First-principles data

## α-silicon nitride, +2.4% [0001] uniaxial strain
DFT-LDA results
me*: 0.76 m₀
measured: Si3N4 (amorphous): electron mass 0.5 m_e (film, approximate value)

## cubic perovskite BTO, +3% [001] uniaxial strain
DFT (PBEsol) results
me*: 0.57 m₀
measured: unstrained BaTiO3 (phase not stated): electron mass 10 m_e (smallest effective mass, slightly oxygen-deficient)

## wurtzite zinc sulphide, uniaxially strained by +3% along [1-100], zero transverse strain
GLLB-SC results
me*: 0.19 m₀
measured: unstrained ZnS (P63mc): electron mass 0.28 m_e (experimental value quoted from Madelung's 1992 compilation)

## SnSiO4 [Cmmm]
DFT (r2SCAN) results
me*: 0.29 m₀